| Crystal | Space group | Case | Method | Result | observed |
|---|---|---|---|---|---|
| orthorhombic Li4SiGeTe6 | No. 25 | (2,2) superlattice | PET-OMAD-S+D3(BJ) (machine-learned potential) | formation enthalpy -0.43 eV atom⁻¹ | - |
| monoclinic Pb3SeSI2 | No. 8 | (1,1) superlattice | GGA-PBEsol | directionally averaged hole effective mass (harmonic mean) 0.388 m0 | - |
| tetragonal NbPt3 | No. 139 | - | MACE-MPA-0 (machine-learned potential) | V/N 16.0 Å³/atom | NbPt3 (P21/m): volume 15.35 Å³/atom (diffraction) |
| orthorhombic ordered Sn0.5Ge0.5S | No. 26 | (1,1) superlattice | rev-vdW-DF2 | directionally averaged hole effective mass (harmonic mean) 0.785 m0 | - |
| orthorhombic MgZrCo2Ni2 | No. 44 | (1,1) superlattice | PBEsol+DMFT | largest screened d-shell local moment in the paramagnetic phase 0.374 μB; largest instantaneous d-shell moment m_inst 1.453 μB; mass enhancement factor 1.579 | - |
| orthorhombic WRh2Co | No. 40 | - | r²SCAN | density of states within about 0.4 eV of the Fermi energy 0.569 states/eV per atom; spin polarization around the Fermi energy -6.55 %; maximum atom-resolved spin moment 1.399 μB | - |
| A15 V3Pd | - | - | r²SCAN | mass per unit volume 7.878 g/cc; mean NN distance 2.461 Å; unit-cell edge length a 4.781 Å; mean interatomic distance between palladium and its 12 nearest neighbouring atoms 2.673 Å | a = 4.816 Å (Cr3Si type) |
| trigonal MgCo2Zn3SnSi | No. 156 | (2,2) superlattice | MACE-MPA-0 (machine-learned potential) | V/N 15.1 Å³/atom | - |